Calculated properties

compound & symmetry & method & result & experimental value \\
\hline
Sr3(BO3)As & P63/mmc & Boltzmann equation in the hybrid HSE06 & share of the lattice thermal conductivity that is tunnelling between modes in HSE06 at 300 K 6.49 %; ratio of the best direction's lattice thermal conductivity to the worst's at 300 K by the Boltzmann equation in HSE06 1.16; lattice thermal conductivity in its worst direction at 300 K by the Boltzmann equation in HSE06 2.26 W/(m K); mean width of the phonons, as a share of their frequency, in HSE06 at 300 K 2.4 %; mean lattice thermal conductivity at 300 K by the Boltzmann equation in HSE06 2.50 W/(m K) & - \\
GeW$_{2}$O$_{8}$ & P2/c & Boltzmann equation in the hybrid HSE06 & share of the lattice thermal conductivity that is tunnelling between modes in HSE06 at 300 K 5.38 %; ratio of the best direction's lattice thermal conductivity to the worst's at 300 K by the Boltzmann equation in HSE06 1.39; lattice thermal conductivity in its worst direction at 300 K by the Boltzmann equation in HSE06 7.11 W/(m K); mean width of the phonons, as a share of their frequency, in HSE06 at 300 K 1.7 %; mean lattice thermal conductivity at 300 K by the Boltzmann equation in HSE06 8.20 W/(m K) & - \\
Mg$_{2}$Si$_{5}$N$_{8}$ & Cc & Boltzmann equation in the hybrid HSE06 & share of the lattice thermal conductivity that is tunnelling between modes in HSE06 at 300 K 7.11 %; ratio of the best direction's lattice thermal conductivity to the worst's at 300 K by the Boltzmann equation in HSE06 1.75; lattice thermal conductivity in its worst direction at 300 K by the Boltzmann equation in HSE06 7.87 W/(m K); mean width of the phonons, as a share of their frequency, in HSE06 at 300 K 1.2 %; mean lattice thermal conductivity at 300 K by the Boltzmann equation in HSE06 10.67 W/(m K) & - \\
CuNbO$_{3}$ & C2/m & Boltzmann equation in the hybrid HSE06 & share of the lattice thermal conductivity that is tunnelling between modes in HSE06 at 300 K 17.62 %; ratio of the best direction's lattice thermal conductivity to the worst's at 300 K by the Boltzmann equation in HSE06 2.52; lattice thermal conductivity in its worst direction at 300 K by the Boltzmann equation in HSE06 1.70 W/(m K); mean width of the phonons, as a share of their frequency, in HSE06 at 300 K 4.0 %; mean lattice thermal conductivity at 300 K by the Boltzmann equation in HSE06 2.68 W/(m K) & - \\
V$_{2}$O$_{3}$F & Cmcm & Boltzmann equation in the hybrid HSE06 & share of the lattice thermal conductivity that is tunnelling between modes in HSE06 at 300 K 3.54 %; mean width of the phonons, as a share of their frequency, in HSE06 at 300 K 1.0 % & - \\
MgGeP2 & I-42d & Boltzmann equation in the hybrid HSE06 & share of the lattice thermal conductivity that is tunnelling between modes in HSE06 at 300 K 0.88 %; ratio of the best direction's lattice thermal conductivity to the worst's at 300 K by the Boltzmann equation in HSE06 1.14; lattice thermal conductivity in its worst direction at 300 K by the Boltzmann equation in HSE06 23.18 W/(m K); mean width of the phonons, as a share of their frequency, in HSE06 at 300 K 0.7 %; mean lattice thermal conductivity at 300 K by the Boltzmann equation in HSE06 24.23 W/(m K) & - \\
KLa5Te8 & I-4 & Boltzmann equation in the hybrid HSE06 & share of the lattice thermal conductivity that is tunnelling between modes in HSE06 at 300 K 15.88 %; ratio of the best direction's lattice thermal conductivity to the worst's at 300 K by the Boltzmann equation in HSE06 1.18; lattice thermal conductivity in its worst direction at 300 K by the Boltzmann equation in HSE06 0.97 W/(m K); mean width of the phonons, as a share of their frequency, in HSE06 at 300 K 1.7 %; mean lattice thermal conductivity at 300 K by the Boltzmann equation in HSE06 1.03 W/(m K) & - \\
BaSn2O5 & Pbam & Boltzmann equation in the hybrid HSE06 & share of the lattice thermal conductivity that is tunnelling between modes in HSE06 at 300 K 4.68 %; ratio of the best direction's lattice thermal conductivity to the worst's at 300 K by the Boltzmann equation in HSE06 1.52; lattice thermal conductivity in its worst direction at 300 K by the Boltzmann equation in HSE06 6.18 W/(m K); mean width of the phonons, as a share of their frequency, in HSE06 at 300 K 1.4 %; mean lattice thermal conductivity at 300 K by the Boltzmann equation in HSE06 8.22 W/(m K) & - \\
Cu$_{2}$In$_{2}$Se$_{3}$S & C2 & Boltzmann equation in the hybrid HSE06 & share of the lattice thermal conductivity that is tunnelling between modes in HSE06 at 300 K 1.87 %; ratio of the best direction's lattice thermal conductivity to the worst's at 300 K by the Boltzmann equation in HSE06 1.12; lattice thermal conductivity in its worst direction at 300 K by the Boltzmann equation in HSE06 5.26 W/(m K); mean width of the phonons, as a share of their frequency, in HSE06 at 300 K 3.1 %; mean lattice thermal conductivity at 300 K by the Boltzmann equation in HSE06 5.52 W/(m K) & - \\
TmCuTe$_{2}$ & P3m1 & Boltzmann equation in the hybrid HSE06 & share of the lattice thermal conductivity that is tunnelling between modes in HSE06 at 300 K 3.03 %; ratio of the best direction's lattice thermal conductivity to the worst's at 300 K by the Boltzmann equation in HSE06 1.25; lattice thermal conductivity in its worst direction at 300 K by the Boltzmann equation in HSE06 2.34 W/(m K); mean width of the phonons, as a share of their frequency, in HSE06 at 300 K 2.9 %; mean lattice thermal conductivity at 300 K by the Boltzmann equation in HSE06 2.73 W/(m K) & - \\
alpha-CoSO$_{4}$ & - & Boltzmann equation in the hybrid HSE06 & share of the lattice thermal conductivity that is tunnelling between modes in HSE06 at 300 K 5.97 %; mean width of the phonons, as a share of their frequency, in HSE06 at 300 K 2.6 % & - \\
Sr2NdBiO6 & P21/c & Boltzmann equation in the hybrid HSE06 & share of the lattice thermal conductivity that is tunnelling between modes in HSE06 at 300 K 18.73 %; ratio of the best direction's lattice thermal conductivity to the worst's at 300 K by the Boltzmann equation in HSE06 1.15; lattice thermal conductivity in its worst direction at 300 K by the Boltzmann equation in HSE06 2.22 W/(m K); mean width of the phonons, as a share of their frequency, in HSE06 at 300 K 3.8 %; mean lattice thermal conductivity at 300 K by the Boltzmann equation in HSE06 2.36 W/(m K) & - \\
MgCd$_{2}$(PO$_{4}$)$_{2}$ & P-1 & Boltzmann equation in the hybrid HSE06 & share of the lattice thermal conductivity that is tunnelling between modes in HSE06 at 300 K 9.45 %; ratio of the best direction's lattice thermal conductivity to the worst's at 300 K by the Boltzmann equation in HSE06 1.56; lattice thermal conductivity in its worst direction at 300 K by the Boltzmann equation in HSE06 2.37 W/(m K); mean width of the phonons, as a share of their frequency, in HSE06 at 300 K 3.3 %; mean lattice thermal conductivity at 300 K by the Boltzmann equation in HSE06 2.93 W/(m K) & - \\
monoclinic ZnWO$_{4}$ & - & Boltzmann equation in the hybrid HSE06 & share of the lattice thermal conductivity that is tunnelling between modes in HSE06 at 300 K 10 %; ratio of the best direction's lattice thermal conductivity to the worst's at 300 K by the Boltzmann equation in HSE06 2.85; lattice thermal conductivity in its worst direction at 300 K by the Boltzmann equation in HSE06 1.94 W/(m K); mean width of the phonons, as a share of their frequency, in HSE06 at 300 K 2.9 %; mean lattice thermal conductivity at 300 K by the Boltzmann equation in HSE06 3.65 W/(m K) & thermal conductivity 4.76 W/(m K) (along a, 300 K, steady-state longitudinal heat flow) \\
alpha-Cu$_{3}$V$_{2}$O$_{8}$ & - & Boltzmann equation in the hybrid HSE06 & share of the lattice thermal conductivity that is tunnelling between modes in HSE06 at 300 K 4.88 %; mean width of the phonons, as a share of their frequency, in HSE06 at 300 K 1.8 % & - \\
CuMn$_{2}$(PO$_{4}$)$_{2}$ & P-1 & Boltzmann equation in the hybrid HSE06 & share of the lattice thermal conductivity that is tunnelling between modes in HSE06 at 300 K 3.90 %; mean width of the phonons, as a share of their frequency, in HSE06 at 300 K 1.8 % & - \\
Ga$_{4}$SnO$_{8}$ & C2/m & Boltzmann equation in the hybrid HSE06 & share of the lattice thermal conductivity that is tunnelling between modes in HSE06 at 300 K 2.73 %; ratio of the best direction's lattice thermal conductivity to the worst's at 300 K by the Boltzmann equation in HSE06 2.35; lattice thermal conductivity in its worst direction at 300 K by the Boltzmann equation in HSE06 8.25 W/(m K); mean width of the phonons, as a share of their frequency, in HSE06 at 300 K 1.4 %; mean lattice thermal conductivity at 300 K by the Boltzmann equation in HSE06 13.14 W/(m K) & - \\
Ba3(BO3)As & P63/mmc & Boltzmann equation in the hybrid HSE06 & share of the lattice thermal conductivity that is tunnelling between modes in HSE06 at 300 K 9.93 %; ratio of the best direction's lattice thermal conductivity to the worst's at 300 K by the Boltzmann equation in HSE06 1.32; lattice thermal conductivity in its worst direction at 300 K by the Boltzmann equation in HSE06 1.18 W/(m K); mean width of the phonons, as a share of their frequency, in HSE06 at 300 K 4.4 %; mean lattice thermal conductivity at 300 K by the Boltzmann equation in HSE06 1.43 W/(m K) & - \\
NdZnAsO & P4/nmm & Boltzmann equation in the hybrid HSE06 & share of the lattice thermal conductivity that is tunnelling between modes in HSE06 at 300 K 1.96 %; ratio of the best direction's lattice thermal conductivity to the worst's at 300 K by the Boltzmann equation in HSE06 2.76; lattice thermal conductivity in its worst direction at 300 K by the Boltzmann equation in HSE06 2.86 W/(m K); mean width of the phonons, as a share of their frequency, in HSE06 at 300 K 1.7 %; mean lattice thermal conductivity at 300 K by the Boltzmann equation in HSE06 6.22 W/(m K) & - \\
CuHg$_{2}$BS$_{4}$ & I-4 & Boltzmann equation in the hybrid HSE06 & share of the lattice thermal conductivity that is tunnelling between modes in HSE06 at 300 K 12.46 %; ratio of the best direction's lattice thermal conductivity to the worst's at 300 K by the Boltzmann equation in HSE06 1.26; lattice thermal conductivity in its worst direction at 300 K by the Boltzmann equation in HSE06 0.94 W/(m K); mean width of the phonons, as a share of their frequency, in HSE06 at 300 K 4.5 %; mean lattice thermal conductivity at 300 K by the Boltzmann equation in HSE06 1.10 W/(m K) & - \\
Mg$_{2}$CdO$_{3}$ & P-3m1 & Boltzmann equation in the hybrid HSE06 & share of the lattice thermal conductivity that is tunnelling between modes in HSE06 at 300 K 4.30 %; ratio of the best direction's lattice thermal conductivity to the worst's at 300 K by the Boltzmann equation in HSE06 1.50; lattice thermal conductivity in its worst direction at 300 K by the Boltzmann equation in HSE06 7.20 W/(m K); mean width of the phonons, as a share of their frequency, in HSE06 at 300 K 2.1 %; mean lattice thermal conductivity at 300 K by the Boltzmann equation in HSE06 9.59 W/(m K) & - \\
Cu$_{3}$ZnV$_{4}$O$_{14}$ & P1 & Boltzmann equation in the hybrid HSE06 & share of the lattice thermal conductivity that is tunnelling between modes in HSE06 at 300 K 33.29 %; mean width of the phonons, as a share of their frequency, in HSE06 at 300 K 4.0 % & - \\